Computed values

crystal	symmetry	system	functional	remark	result	observed
GeSe2	I-42d	+3% biaxial strain in the (110) plane	GGA-PBEsol	-	static dielectric constant 11.8	-
Ba3As3P3N8O6	P1, No. 1	-	SCAN	doubtful: it includes the strain energy of another functional's geometry	alloy formation enthalpy from the P-3 parent compounds Ba3P6N8O6 and Ba3As6N8O6 0.545 meV per atom	-
GeV2C2Sn	P3m1, No. 156	-	PBEsol+DMFT	-	computed energy band gap 0.00 eV	-
V2Pd	P4/nmm	at 2 GPa	HSE	-	lowest zone-center optical phonon frequency (negative if imaginary) 76.46 cm⁻¹	-
GaZn2Rh	P63/mmc, No. 194	-	r²SCAN+SOC	-	DOS within ~0.2 eV of E_F 0.436 states/eV per atom	-
CaSr4Te5	I4/mmm, No. 139	-	HLE16	-	⟨ε_∞⟩ 4.876; n_∞ (orientational average) 2.208	-
L10 FeNi	-	+2.4% shear strain between [001] and [100]	TPSS	-	DOS within ~0.2 eV of E_F 0.604 states/eV per atom; mean magnitude of the group velocity on the Fermi surface 4.751 10⁵ m/s; electron spin polarization in an energy window around E_F -43.56 %; max. atomic spin moment m_s 2.633 Bohr magnetons; E_strain 2.809 meV per atom; stress in shear 3.386 GPa	unstrained FeNi (alloy, Fm-3m): ordered moment 2.6 μB (for Fe, neutron diffuse scattering)
Si2SSe3	C2, No. 5	-	PET-OMat-S (machine-learned potential)	-	B_0 19 GPa	-
Sn2S3Se	P-1, No. 2	-	HSE06+D3(BJ)	-	volume per atom 22.8 Å³ per atom	-
β1-NdMg3	-	-	r²SCAN	-	formation enthalpy -0.08 eV per atom	-
Zn2ScY	Fm-3m, No. 225	-	SCAN	-	formation enthalpy -0.44 eV per atom	-
Hg3CdTe4	P-4m2, No. 115	on the lattice of MgHg3Te4	PET-MAD-S 1.6 (machine-learned potential)	-	lowest zone-center optical phonon frequency (negative if imaginary) 13.62 cm⁻¹	-
Pd3Fe	I4/mmm, No. 139	-	SevenNet-l3i5 (machine-learned potential)	without LO-TO splitting	highest-frequency Γ mode without LO–TO splitting 203 cm⁻¹	-
fcc Ir	Fm-3m	+0.8% biaxial strain in the (111) plane	r²SCAN	-	lattice parameter along the a axis 3.860 Å; volumetric mass density 22.20 g/cm^3; average distance from each atom to its closest neighbor 2.718 Å; shortest center-to-vertex distance in the Ir coordination polyhedron 2.718 Å; distance from Ir to its farthest first-shell neighbor 2.741 Å; ε_⊥ (normal to the (111) plane) -0.441 %	unstrained Ir (Fm-3m): a = 3.839 Å (293 K); unstrained Ir (fcc, Fm-3m): density 22.55 g/cm³ (298 K)
Ge2Si2C	R3m	-	optB88-vdW	doubtful: it includes the strain energy of another functional's geometry	formation enthalpy 0.40 eV per atom	-
InZn2PdSr	Imm2, No. 44	-	HSEsol	-	volume per atom 21.5 Å³ per atom	-